DFT results

According to r2SCAN meta-GGA, Hg4Zn4Se7Te (P3m1) has an average volume per atom of 26.8 Å³ per atom.
At the HSE06 hybrid DFT level, Al$_2$ScBN$_4$ (P2/m) shows an average volume per atom of 8.7 Å³ per atom.
According to TPSS, MgSnBi2 (I-42d) (at 1.5 GPa) has an average volume per atom of 36.9 Å³ per atom.
According to DFT (PBEsol), NiSr$_3$N$_3$ (Cmcm) has an average volume per atom of 17.2 Å³ per atom.
At the r2SCAN-L level, Mn$_2$Ba$_2$O$_5$ (P4/mmm) (remark: not the ground state) shows an average volume per atom of 14.0 Å³ per atom.
According to PET-OMat-S (machine-learned potential), Rh$_2$RuHf$_3$ (P4/mmm) (at 4 gigapascals) has an average volume per atom of 16.9 Å³ per atom.
At the PET-OMat-S (machine-learned potential) level, FeCo5Al4 (P4/mmm) (at 5 GPa) shows an average volume per atom of 11.3 Å³ per atom.
According to DFT (PBEsol), Ga$_6$HgCa (P4/mmm) (at 5 gigapascals) has an average volume per atom of 19.0 Å³ per atom.
At the OFR2 level, GaCdAg$_6$ (P4/mmm) shows an average volume per atom of 17.0 Å³ per atom.
At the PET-OMat-S (machine-learned potential) level, Sc8Fe2InGa5 (I4/mmm) shows an average volume per atom of 18.5 Å³ per atom.
According to MS1, BaSrSTe (R3m) has an average volume per atom of 35.7 Å³ per atom.
At the r2SCAN meta-GGA level, AlFeNaH$_6$ (P312) shows an average volume per atom of 8.8 Å³ per atom.
According to r2SCAN meta-GGA, ideal β-cristobalite silicon dioxide has an average volume per atom of 16.9 Å³ per atom. In the lab, it shows a volume of 15.04 Å³/atom (diffraction).
At the PET-OMat-S (machine-learned potential) level, ZnAgAs (P6$_3$mc) shows an average volume per atom of 21.1 Å³ per atom.
At the HSE06 hybrid DFT level, V$_3$C (Pnma) shows an average volume per atom of 10.7 Å³ per atom.
According to r2SCAN meta-GGA, Mg2Sn5S5Se2 (R3m) (-0.8% biaxial strain in the (10-10) plane) has an average volume per atom of 23.2 Å³ per atom.